Calculated properties

We ran hybrid DFT (HSE06) on TiTaO4 (P2/c, monoclinic) (remark: doubtful: it includes the strain energy of another functional's geometry) and found that its formation energy is -3.04 eV per atom. When LaY2B6 (R-3m, rhombohedral) is calculated with mBEEF, the density of states within about 0.2 eV of the Fermi level is 0.416 states/eV per atom. We ran DFT (PBEsol) on TaZn7 (Fm-3m) and found that its volume is 14.5 Å³ per atom. We ran DFT (PBEsol) on MnFe3C4 (Pmm2, orthorhombic) and found that its density of states within about 0.2 eV of the Fermi level is 0.595 states/eV per atom. When PuTl3 (Pm-3m) is calculated with DFT (r2SCAN), the formation energy is -0.17 eV per atom. We ran DFT-LDA on HfSi (F-43m, cubic) and found that its volume is 26.1 Å³ per atom. In experiments on HfSi (Pnma), the volume is 16.97 Å³/atom (diffraction). We ran DFT (r2SCAN) on InSb (P63/mmc, hexagonal) (at 1 GPa) and found that its volume is 28.1 Å³ per atom. As measured, InSb (F-43m) at ambient pressure has a volume of 34.12 Å³/atom (diffraction). We ran rev-vdW-DF2 on NICl6 (P-421m, tetragonal) (remark: doubtful) and found that its hole mass (harmonic mean over directions) is 3.250 m_e. When FePtNi14 (Amm2, orthorhombic) is calculated with MACE-MPA-0 (machine-learned potential), the bulk modulus is 212 GPa. We ran DFT (PBEsol) on CaCrF6 (R-3m) and found that its density of states within about 0.2 eV of the Fermi level is 0.808 states/eV per atom, its spin polarisation near the Fermi level is 100 % and its largest spin moment on one atom is 1.605 μB. We ran SevenNet-l3i5 (machine-learned potential) on Rh3Co4Ni (Pm) and found that its volume is 12.2 Å³ per atom. When Mn3Co2Ni7 (Pmmm, orthorhombic) (at 12 GPa) is calculated with DFT (r2SCAN), the net magnetic moment is 1.49 μB per atom.